DFT results

(11-20) ordered Mg0.5Zn0.5Se surface (space group R3m), 6.1 Å film by RPBE -> theoretical smallest direct gap 2.395 eV
InAl3N3P (space group Cm), neutral vacancy on the N sublattice (site 2 of 3), 24-atom cell, from the pure elements by PBE+D3 (remark: doubtful: it includes the strain energy of another functional's geometry) -> formation energy 2.7 eV
(110) ordered Sn0.5Ge0.5 surface (space group F-43m), 8.8 Å film, hydrogen-capped by DFT-r2SCAN (remark: doubtful: it includes the strain energy of another functional's geometry) -> surface energy relative to the bulk and H2 molecules 0.418 J/m²
CuPt-ordered InGaSb2 (space group R3m), (11-20) surface, 4.5 Å film by DFT-PBEsol -> ionization energy 4.8 eV
(010) Mg2CdO3 surface (space group Immm), 9.0 Å film by PBE0@PBE -> theoretical band gap 3.9 eV
NaZnAs (space group P4/nmm) by DFT-PBEsol -> lattice constant a 4.119 Å, lattice constant c 7.045 Å, density 4.538 g/cm³, mean distance to the nearest neighbour 2.724 Å, shortest distance between two atoms 2.567 Å; vs expt.: a = 4.176 Å
Hf2CN (space group R-3m), P on the C site, 12.5% P by DFT-r2SCAN -> density of states within about 0.4 eV of the Fermi level 0.224 states/eV per atom
ordered Ba0.5Sr0.5TiO3 (space group Amm2), neutral vacancy on the O sublattice (site 2 of 4), 30-atom cell, from the pure elements by MACE-MPA-0 (machine-learned potential) -> formation energy 5.1 eV
MgZrRuIn (space group P4mm) by DFT-PBEsol -> density of states within about 0.2 eV of the Fermi level 0.516 states/eV per atom, mean Fermi velocity 4.156 10⁵ m/s
Ba2PtH6 (space group Cmce) by AM05 -> theoretical smallest direct gap 1.612 eV
(11-20) ordered ZnS0.5Te0.5 surface (space group P3m1), 4.0 Å film by HSE06@PBE -> electron affinity 2.6 eV
ordered Sr0.5Ca0.5MgO4 (space group P-1) by MACE-MPA-0 (machine-learned potential) -> volume 12 Å³/atom
WMoO6 (space group Amm2) by MACE-MPA-0 (machine-learned potential) -> volume 15 Å³/atom
Si8GeCSn6 (space group Cm) by DFT-PBE -> mean distance from Ge to its 4 nearest neighbours 2.542 Å, mean distance from C to its 4 nearest neighbours 2.203 Å
Pb3S2Se (space group I4/mmm) by DFT (LDA) -> theoretical widest gap near the Fermi level 0.223 eV, theoretical gap between filled and empty levels 0.223 eV
(100) wurtzite-derived magnesium germanium nitride surface, 8.2 Å film by AM05 -> electron affinity 3.2 eV
Al2MnCu (space group P4/mmm), Ni on the Cu site, 1 in 8 by DFT-PBEsol -> lattice constant a 2.790 Å, lattice constant c 6.506 Å, mean distance from the doped site to its 12 nearest neighbours 2.618 Å, change in volume per atom -0.570 %
TiS (space group P63/mmc) by DFT (LDA) -> volume 14 Å³/atom; vs expt.: volume = 15.18 Å³/atom (diffraction)
Cs3La2LuS6 (space group C2/m) by DFT-PBEsol -> longitudinal speed of sound in a polycrystal 3.897 km/s, transverse speed of sound in a polycrystal 2.199 km/s, elastic Debye temperature 234.7 K
Re2RuB2 (space group P4/mbm), W substituting for Re, 25% W by AM05 -> density of states within about 0.4 eV of the Fermi level 0.545 states/eV per atom
CoNiGeSi (space group P21) by PET-OMat-S (machine-learned potential) -> shear modulus (Hill average) 65.08 GPa, Young's modulus (Hill average) 173.1 GPa
WCoIr (space group Imma) by PET-OMat-S (machine-learned potential) -> volume 14 Å³/atom
BNbS4 (space group I41/amd) by DFT-PBEsol (remark: doubtful) -> mean electron effective mass 0.82 m_e
Ni3In2Bi2 (space group C2/m) by MACE-MPA-0 (machine-learned potential) -> bulk modulus 62 GPa
Ba2CaMoO6 (space group Fm-3m) by DFT-r2SCAN -> volume 15 Å³/atom; vs expt.: volume = 14.71 Å³/atom (diffraction)
(11-20) PbSi9 surface (space group R3m), 5.9 Å film by MACE-MPA-0 (machine-learned potential) -> surface energy 1.0 J/m2
YScCo4B4 (space group P4/mmm), Zr on the Y site, 1 in 4 by MACE-MPA-0 (machine-learned potential) -> substitution energy 0.0 eV
Ga3AlAs3N (space group Pm) by DFT-PBEsol -> theoretical band gap 0.0 eV
β-Zr2N2S, neutral vacancy on the N sublattice, 30-atom cell, from the pure elements by MACE-MPA-0 (machine-learned potential) -> formation energy 3.1 eV
Ga2AlAs3 (space group Imm2), (010) surface, 12.2 Å film by DFT-PBE -> electron affinity 4.1 eV
(10-10) wurtzite zinc selenide surface, 10.3 Å film by DFT-PBEsol -> electron affinity 4.0 eV; vs expt.: ZnSe (F-43m): electron affinity = 4.09 eV (approximate value)
ordered Ge0.5Si0.5O2 (space group C2221), N on the O site (site 1 of 2), 1 in 16 by DFT (LDA) (remark: doubtful: it includes the strain energy of another functional's geometry) -> substitution energy 5.2 eV